Calculated properties

As measured, TaC (Fm-3m) has a = 4.46 Å (fcc) and a density of 14.5 g/cm³ (fcc). According to GGA-PBEsol, rock-salt TaC in Fm-3m has an a of 4.440 angstrom, a density of 14.65 g cm⁻³, an average nearest-neighbor distance ⟨d$_{NN}$⟩ of 2.220 angstrom and a Ta–neighbour distance averaged over the 6 closest atoms of 2.220 angstrom.
Experiment gives BaFCl (P4/nmm) a = 4.416, c = 7.248 Å (diffraction) and a density of 4.51 g/cm³ (tetragonal, 291 K). According to GGA-PBE, matlockite-type BaFCl in P4/nmm, tetragonal has an a of 4.443 angstrom, a unit-cell edge length c of 7.346 angstrom, a density of 4.392 g cm⁻³, an average nearest-neighbor distance ⟨d$_{NN}$⟩ of 2.871 angstrom and a Ba–neighbour distance averaged over the 4 closest atoms of 2.683 angstrom.
According to LDA, a Sr substitutional on Na (SrNa) in NaGe$_{3}$P$_{3}$ in Pmc2$_{1}$, orthorhombic (1 out of 4) has an a of 3.681 angstrom, a unit cell dimension b of 8.109 angstrom, a unit-cell edge length c of 10.15 angstrom, an average distance from the impurity site to the 6 nearest atoms of 3.058 angstrom and an atomic volume change ΔΩ/Ω$_{0}$ of 1.069 %.
At the r²SCAN level, Sb substituting for Ge in Si4C3Ge in Amm2 (1 in 4) shows an a of 3.184 angstrom, a unit cell dimension b of 6.710 angstrom, a unit-cell edge length c of 9.544 angstrom, an average distance from the impurity site to the 4 nearest atoms of 2.415 angstrom and an atomic volume change ΔΩ/Ω$_{0}$ of 1.179 %.
According to GGA-PBEsol, Bi substituting for Sn in CdSnS3 in R32 (1 in 6) has an a of 6.627 angstrom, a unit-cell edge length c of 17.61 angstrom, an average distance from the impurity site to the 6 nearest atoms of 2.739 angstrom and an atomic volume change ΔΩ/Ω$_{0}$ of 1.533 %.
At the GGA-PBEsol level, CdBe4S3Se2 in R3m shows an a of 3.618 angstrom and a unit-cell edge length c of 45.31 angstrom.
According to rVV10, a Sb substitutional on Se (Sb$_\text{Se}$) in WVSe$_{2}$Te$_{2}$ in P$\bar{6}$m2, hexagonal (1 out of 8) has an a of 3.513 angstrom, a unit-cell edge length c of 13.44 angstrom, an average distance from the impurity site to the 3 nearest atoms of 2.797 angstrom and an atomic volume change ΔΩ/Ω$_{0}$ of 0.570 %.
At the GGA-PBE level, a thin (11$\bar{2}$0)-oriented layer of silver (film thickness ~7 Å) shows an a of 4.785 angstrom, a unit cell dimension b of 5.091 angstrom, an average nearest-neighbor distance ⟨d$_{NN}$⟩ of 2.835 angstrom and a distance between the outermost atomic planes of 5.647 angstrom.
At the GGA-PBEsol level, Hf2PtNiGe2 in R3m shows an a of 4.215 angstrom, a unit-cell edge length c of 20.66 angstrom, a density of 11.85 g cm⁻³, an average nearest-neighbor distance ⟨d$_{NN}$⟩ of 2.533 angstrom and a minimum interatomic distance of 2.482 angstrom.
According to GGA-PBEsol, RuCoAl$_{2}$ in I4/mmm, tetragonal has an a of 4.103 angstrom and a unit-cell edge length c of 11.68 angstrom.
Experiment gives NbSi2 (P6422) a = 4.785, c = 6.576 Å (CrSi2 type (C40), X-ray diffraction) and a density of 5.7 g/cm³ (X-ray). According to r²SCAN, C40 niobium disilicide in P6$_{4}$22, hexagonal has an a of 4.794 angstrom, a unit-cell edge length c of 6.575 angstrom, a density of 5.676 g cm⁻³, an average nearest-neighbor distance ⟨d$_{NN}$⟩ of 2.574 angstrom and a minimum interatomic distance of 2.556 angstrom.
At the GGA-PBE level, a B substitutional on C (BC) in ordered Sn$_{0.5}$Si$_{0.5}$C in P$\bar{4}$m2, tetragonal (1 out of 16) shows an a of 3.330 angstrom, a unit-cell edge length c of 4.809 angstrom, an average distance from the impurity site to the 4 nearest atoms of 2.103 angstrom and an atomic volume change ΔΩ/Ω$_{0}$ of 1.166 %.
According to r²SCAN, a Cl substitutional on O (ClO) in rock-salt barium oxide (1 out of 16) has an a of 5.589 angstrom, an average distance from the impurity site to the 6 nearest atoms of 3.014 angstrom and an atomic volume change ΔΩ/Ω$_{0}$ of 2.568 %.
As measured, NiSi2 (Fm-3m) has a = 5.39 Å (fluorite) and a density of 4.83 g/cm³ (cubic, 298 K). According to GGA-PBEsol, NiSi2 in Fm-3m has an a of 5.399 angstrom, a density of 4.848 g cm⁻³, an average nearest-neighbor distance ⟨d$_{NN}$⟩ of 2.338 angstrom and a minimum interatomic distance of 2.338 angstrom.
According to GGA-PBEsol, N substituting for O in Ag4OS in P-43m (1 in 4) has an a of 4.988 angstrom, an average distance from the impurity site to the 4 nearest atoms of 1.994 angstrom and an atomic volume change ΔΩ/Ω$_{0}$ of -0.679 %.
At the GGA-PBE level, an Au substitutional on Pt (AuPt) in Ir$_{3}$Pt in Cmmm, orthorhombic (1 out of 8) shows an a of 5.506 angstrom, a unit cell dimension b of 7.792 angstrom, a unit-cell edge length c of 2.767 angstrom, an average distance from the impurity site to the 12 nearest atoms of 2.783 angstrom and an atomic volume change ΔΩ/Ω$_{0}$ of 0.407 %.
According to GGA-PBEsol, N substituting for C (site 2 of 2) in Sn3C2Ge in P3m1 (12.5% N) has an a of 3.771 angstrom, a unit-cell edge length c of 9.592 angstrom, an average distance from the impurity site to the 4 nearest atoms of 2.265 angstrom and an atomic volume change ΔΩ/Ω$_{0}$ of 0.885 %.
According to GGA-PBEsol, Al substituting for Mg (site 1 of 3) in Mg3Zn5O8 in P3m1 (1 in 9) has an a of 3.261 angstrom, a unit-cell edge length c of 20.60 angstrom, an average distance from the impurity site to the 4 nearest atoms of 1.803 angstrom and an atomic volume change ΔΩ/Ω$_{0}$ of 0.035 %.
According to r²SCAN, a F substitutional on O (FO) (site 6 of 6) in ordered In$_{0.5}$Ga$_{1.5}$O$_{3}$ in Cm, monoclinic (1 out of 18) has an a of 12.58 angstrom, a unit cell dimension b of 3.163 angstrom, a unit-cell edge length c of 6.007 angstrom, an average distance from the impurity site to the 3 nearest atoms of 2.122 angstrom and an atomic volume change ΔΩ/Ω$_{0}$ of 2.136 %.
Measurements on NaCu4Sb2 (R-3m) find a = 4.262, c = 25.413 Å (CaCu4P2 type). At the GGA-PBE level, NaCu$_{4}$Sb$_{2}$ in R$\bar{3}$m, rhombohedral shows an a of 4.289 angstrom, a unit-cell edge length c of 25.68 angstrom, a density of 6.340 g cm⁻³, an average nearest-neighbor distance ⟨d$_{NN}$⟩ of 2.681 angstrom and a minimum interatomic distance of 2.558 angstrom.
At the r²SCAN level, Cd substituting for Na in NaSi2N3 in Cmc21 (25% Cd) shows an a of 9.494 angstrom, a unit cell dimension b of 5.515 angstrom, a unit-cell edge length c of 4.909 angstrom, an average distance from the impurity site to the 5 nearest atoms of 2.612 angstrom and an atomic volume change ΔΩ/Ω$_{0}$ of 1.755 %.
Experiment gives BiVO4 (I41/a) a = 5.147, c = 11.722 Å (tetragonal scheelite type). According to r²SCAN, tetragonal scheelite bismuth vanadate has an a of 5.121 angstrom and a unit-cell edge length c of 11.62 angstrom.
At the r2SCAN+D3(BJ) level, Hf3TiS8 in P2/m shows an a of 5.819 angstrom, a unit cell dimension b of 7.144 angstrom, a unit-cell edge length c of 6.181 angstrom, a density of 5.428 g cm⁻³, an average nearest-neighbor distance ⟨d$_{NN}$⟩ of 2.480 angstrom and a β (conventional cell) of 90.08 degrees.
At the rev-vdW-DF2 level, MoSeTe in P$\bar{3}$m1, trigonal shows an a of 3.418 angstrom, a unit-cell edge length c of 13.56 angstrom, a density of 7.321 g cm⁻³, an average nearest-neighbor distance ⟨d$_{NN}$⟩ of 2.610 angstrom and an average spacing between neighboring layers of 6.781 angstrom.
According to GGA-PBEsol, ordered Cs$_{0.5}$K$_{0.5}$HF$_{2}$ in I422, tetragonal has an a of 5.925 angstrom, a unit-cell edge length c of 7.322 angstrom, a density of 3.230 g cm⁻³, an average nearest-neighbor distance ⟨d$_{NN}$⟩ of 1.596 angstrom and a minimum interatomic distance of 1.148 angstrom.
At the r2SCAN+D3(BJ) level, SnWS3Se in P3m1 shows an a of 3.403 angstrom and a unit-cell edge length c of 12.40 angstrom.
At the GGA-PBEsol level, a Cu substitutional on Ni (CuNi) in hexagonal perovskite rubidium nickel chloride (1 out of 6) shows an a of 6.876 angstrom, a unit-cell edge length c of 5.832 angstrom, an average distance from the impurity site to the 6 nearest atoms of 2.423 angstrom and an atomic volume change ΔΩ/Ω$_{0}$ of 0.460 %.
According to GGA-PBE, Ga substituting for Al in Zr10Al3Sb3 in P-62m (1 in 6) has an a of 8.370 angstrom, a unit-cell edge length c of 5.728 angstrom, an average distance from the impurity site to the 11 nearest atoms of 3.042 angstrom and an atomic volume change ΔΩ/Ω$_{0}$ of -0.198 %.
According to GGA-PBEsol, a Pb substitutional on Ti (PbTi) (site 2 of 2) in CaTi$_{2}$S$_{4}$ in P2/m, monoclinic (Pb doping level: 12.5%) has an a of 6.027 angstrom, a unit cell dimension b of 3.604 angstrom, a unit-cell edge length c of 6.743 angstrom, an average distance from the impurity site to the 6 nearest atoms of 2.761 angstrom and an atomic volume change ΔΩ/Ω$_{0}$ of 3.677 %.
According to GGA-PBEsol, ordered GaP$_{0.5}$Sb$_{0.5}$ in P$\bar{4}$m2, tetragonal (+1% biaxial strain in the (001) plane) has an a of 4.117 angstrom and a unit-cell edge length c of 5.741 angstrom.
According to GGA-PBEsol, a P substitutional on Si (PSi) (site 3 of 8) in Ge$_{3}$Si$_{4}$ in R3m, rhombohedral (P doping level: 12.5%) has an a of 3.929 angstrom, a unit-cell edge length c of 65.64 angstrom, an average distance from the impurity site to the 4 nearest atoms of 2.322 angstrom and an atomic volume change ΔΩ/Ω$_{0}$ of -1.125 %.
According to GGA-PBEsol, CoCuSi$_{2}$ in Pmc2$_{1}$, orthorhombic has an a of 3.331 angstrom, a unit cell dimension b of 5.670 angstrom, a unit-cell edge length c of 5.194 angstrom, a density of 6.049 g cm⁻³, an average nearest-neighbor distance ⟨d$_{NN}$⟩ of 2.283 angstrom and a minimum interatomic distance of 2.247 angstrom.